- TaW₂TiSi₄ (Pmm2, orthorhombic), point defect Zn_{Si} (next to 6 Si, 2 Ta, 1 Ti and 3 W), 25% Zn doping: GGA-PBE D(E) averaged from about 0.4 eV below to about 0.4 eV above E_F 0.595 states/eV per atom
- BiNa₃O₄ (I-42m, tetragonal), (100)-oriented surface, film thickness 5.2 Å: MACE-MPA-0 (machine-learned potential) surface energy 0.64 J/m2
- α-GeSe (Pnma), sheet, 1 layer: GGA-PBEsol E_vac − E_VBM 4.63 eV [experimental value: GeSe (orthorhombic layered, Pnma): ionisation energy 5.48 eV (XPS)]
- CrNbC2 (P-6m2), (11-20) surface, 7.3 Å film: r²SCAN (remark: doubtful) D(E) averaged from about 0.2 eV below to about 0.2 eV above E_F 0.746 states/eV per atom
- Ga4Al2P3As3 (P3m1), neutral P-on-As antisite (site 3 of 3), 36-atom cell, from the pure elements: LDA formation enthalpy -0.17 eV
- RuWO₄ (Cmmm, orthorhombic), (100)-oriented surface, film thickness 13.5 Å: r²SCAN work function φ 5.77 eV
- L10 NiCu (P4/mmm), (110) surface, 13.8 Å film: GGA-PBEsol (remark: doubtful: it includes the strain energy of another functional's geometry) surface energy 2.26 J/m2
- Mg₄GeSiO₈ (P3m1, trigonal), neutral point defect V_{Mg} (site 1 of 2), 28 atoms per supercell, pure elements as reference: r²SCAN formation enthalpy 9.22 eV